According to PBEsol, LaNiZn [No. 189] has a magnetic moment per atom of 0.00 μ_B/atom.

At the r2SCAN level, SiC [No. 156] shows a G of 187 GPa and a Young's modulus of elasticity of 436 GPa. Measurements on SiC (phase not stated) find a shear modulus of 181 GPa (sublimed, 3.157 g/cm3). Measurements on SiC (α, P63mc) find a Young's modulus of 430 GPa (ceramic, extrapolated to zero porosity).

According to r2SCAN, Mn3Rh4PdAgIn3 [No. 119] (remark: the magnetic order is undecided) has a largest local moment of 4.09 Bohr magnetons, a magnetic polarization J of 0.00 T, an absolute value of the spin polarization at EF of 0.00 % and an E(lowest non-FM order) − E(FM) of -1 meV per magnetic atom.

At the r2SCAN level, Zn4Al6S13 [No. 217] shows a G of 24 GPa and a Young's modulus of elasticity of 65 GPa.

At the r²SCAN+U level, LiSr8Cu3(AsO4)7(SO4) [No. 1] (remark: the magnetic order is undecided) shows a largest local moment of 0.71 Bohr magnetons, a magnetic polarization J of 0.01 T and an E(lowest non-FM order) − E(FM) of -7 meV per magnetic atom.

According to r2SCAN, Hf3GeO8 [No. 215] has a crystallographic density Dx of 9.57 g/cm^3, a ΔE vs. competing phases of 13 meV per atom and a cohesive energy of the solid of 7.11 eV atom⁻¹.

At the HSE06 level, Sc2MoO6 [No. 13] shows a calculated band gap of 3.86 eV.

According to a fit to the RPA's screening (on r²SCAN's bands), B14As3P11 [No. 156] has an inverse screening radius of 1.39 Å⁻¹.

According to r2SCAN, NaScSe2 [R-3m] has an E_f of -1.85 eV atom⁻¹.

According to r2SCAN, KBaBi6 [No. 225] has an E_f of -0.32 eV atom⁻¹.

According to the study of adsorption in HSE06+D4 (starting from r²SCAN's structures), the (001) surface of MgFe2O4 [P4122] has a H adsorption energy (HSE06+D4) of -2.51 eV.

According to r2SCAN, TaSbO5 [No. 14] has an atomic volume of 11.8 Å3/atom.

According to the study of adsorption in HSE06 (starting from r²SCAN's structures), a SnP(110) slab [No. 107] has a HSE06 adsorption energy of CO of -0.01 eV.

According to HSE06, LaOSe [No. 14] has a calculated smallest direct gap of 2.14 eV, a calculated band-gap energy (incl. SOC) of 1.55 eV, a crystallographic density Dx of 5.93 g/cm^3 and a ΔE vs. competing phases of 85 meV per atom.

At the r2SCAN level, AcIrSe3 [No. 62] shows a G of 40 GPa and a Young's modulus of elasticity of 104 GPa.

According to r²SCAN+rVV10, PbO [No. 26] has an atomic volume of 18.9 Å3/atom. When PbO (P4/nmm) is measured, the volume is 19.67 Å³/atom (182 K, diffraction).